Simulation summary

| formula | space group | experiment | theory | remark | result |
|---|---|---|---|---|---|
| Y2V3O9 | #4 | - | r2SCAN+U | - | largest atomic moment 0.82 μB; magnetisation 0.22 T; lead of parallel spins over the best other order 2 meV per magnetic atom |
| Mn5Co6Ga | #164 | - | DFT (r2SCAN) | - | largest atomic moment 3.14 μB; magnetisation 0.00 T; size of the spin polarisation at Fermi level 0.00 %; lead of parallel spins over the best other order -4 meV per magnetic atom |
| Li2Ni(CO3)2 | P21/c | - | DFT (r2SCAN) | the magnetic order is undecided | largest atomic moment 1.64 μB; magnetisation 0.21 T; lead of parallel spins over the best other order 0.0 meV per magnetic atom |
| YMnGe | Pnma | - | DFT (r2SCAN) | - | largest atomic moment 3.84 μB; magnetisation 0.00 T; size of the spin polarisation at Fermi level 0.00 %; lead of parallel spins over the best other order -75 meV per magnetic atom |
| Ba3Ni2O6 | #139 | - | DFT (r2SCAN) | the magnetic order is undecided | largest atomic moment 0.92 μB; magnetisation 0.00 T; size of the spin polarisation at Fermi level 0.00 %; lead of parallel spins over the best other order -3 meV per magnetic atom |
| Fe2ReAl | #225 | - | DFT (r2SCAN) | - | largest atomic moment 2.43 μB; magnetisation 0.00 T; size of the spin polarisation at Fermi level 0.00 %; lead of parallel spins over the best other order -246 meV per magnetic atom |
| LiFe6Ge6 | #191 | - | DFT (r2SCAN) | - | largest atomic moment 2.39 μB; magnetisation 0.00 T; size of the spin polarisation at Fermi level 0.00 %; lead of parallel spins over the best other order -37 meV per magnetic atom |
| Ni2Mo3O8 | P63mc | ordered moment = 1.47 μB (hexagonal, polar honeycomb M2Mo3O8 type, single crystal, for Ni, 2 K, single-crystal neutron diffraction) | hybrid DFT (HSE06) | - | largest atomic moment 1.71 μB; magnetisation 0.00 T; lead of parallel spins over the best other order -266 meV per magnetic atom |
| MoBrCl3 | #12 | - | r2SCAN+D4 | the magnetic order is undecided | largest atomic moment 0.64 μB; magnetisation 0.09 T; lead of parallel spins over the best other order 0.0 meV per magnetic atom |
| Ru2MoGa | #225 | - | DFT (r2SCAN) | - | largest atomic moment 0.58 μB; magnetisation 0.00 T; size of the spin polarisation at Fermi level 0.00 %; lead of parallel spins over the best other order -10 meV per magnetic atom |
| Sc2Co21B6 | #225 | - | DFT (r2SCAN) | - | largest atomic moment 2.13 μB; magnetisation 1.16 T; size of the spin polarisation at Fermi level 57 %; lead of parallel spins over the best other order 25 meV per magnetic atom |
| Cu5O2(AsO4)2 | #2 | - | DFT (r2SCAN) | - | largest atomic moment 0.65 μB; magnetisation 0.00 T; lead of parallel spins over the best other order -13 meV per magnetic atom |
| B2 HfCo | - | - | DFT (r2SCAN) | - | largest atomic moment 1.44 μB; magnetisation 0.35 T; size of the spin polarisation at Fermi level 63 %; lead of parallel spins over the best other order 34 meV per magnetic atom |
| CuMnVO4 | Cmcm | - | r2SCAN+U | - | largest atomic moment 4.20 μB; magnetisation 0.00 T; lead of parallel spins over the best other order -7 meV per magnetic atom |
| Mn3GaC | #221 | ordered moment = 1.8 μB (cubic, for Mn, 4.2 K), saturation moment per atom = 0.852 μB (cubic perovskite, ferromagnetic cubic phase) | DFT (r2SCAN) | - | largest atomic moment 3.07 μB; magnetisation 0.00 T; size of the spin polarisation at Fermi level 0.00 %; lead of parallel spins over the best other order -16 meV per magnetic atom |
| Mg3FeO4 | #221 | - | r2SCAN+U | - | largest atomic moment 3.41 μB; magnetisation 0.00 T; lead of parallel spins over the best other order -87 meV per magnetic atom |
| Mn3Fe2Si3 | #193 | - | DFT (r2SCAN) | - | largest atomic moment 3.20 μB; magnetisation 1.54 T; size of the spin polarisation at Fermi level 21.2 %; lead of parallel spins over the best other order 18 meV per magnetic atom |
| cobalt arsenide (CoAs) | #62 | - | DFT (r2SCAN) | - | largest atomic moment 0.38 μB; magnetisation 0.15 T; size of the spin polarisation at Fermi level 47 %; lead of parallel spins over the best other order 11.1 meV per magnetic atom |
| LaCeN2 | R-3m | - | DFT (r2SCAN) | the magnetic order is undecided | largest atomic moment 0.47 μB; magnetisation 0.00 T; size of the spin polarisation at Fermi level 0.00 %; lead of parallel spins over the best other order -2 meV per magnetic atom |
| ScCo4Ge6 | #166 | - | DFT (r2SCAN) | - | largest atomic moment 1.24 μB; magnetisation 0.00 T; size of the spin polarisation at Fermi level 0.00 %; lead of parallel spins over the best other order -28 meV per magnetic atom |
| HfFeGe | P-62m | - | DFT (r2SCAN) | the magnetic order is undecided | largest atomic moment 2.30 μB; magnetisation 0.13 T; size of the spin polarisation at Fermi level 17 %; lead of parallel spins over the best other order -72.5 meV per magnetic atom |
| VP2O7 | P21 | - | r2SCAN+U | the magnetic order is undecided | largest atomic moment 0.82 μB; magnetisation 0.09 T; lead of parallel spins over the best other order 0.0 meV per magnetic atom |
| wurtzite MnO | P63mc | MnO (Fm-3m): ordered moment = 5 μB (for Mn, neutron diffraction) | DFT (r2SCAN) | - | largest atomic moment 3.88 μB; magnetisation 0.00 T; lead of parallel spins over the best other order -225 meV per magnetic atom |
| Ni2O(SO4) | #12 | - | r2SCAN+U | - | largest atomic moment 1.69 μB; magnetisation 0.00 T; lead of parallel spins over the best other order -1 meV per magnetic atom |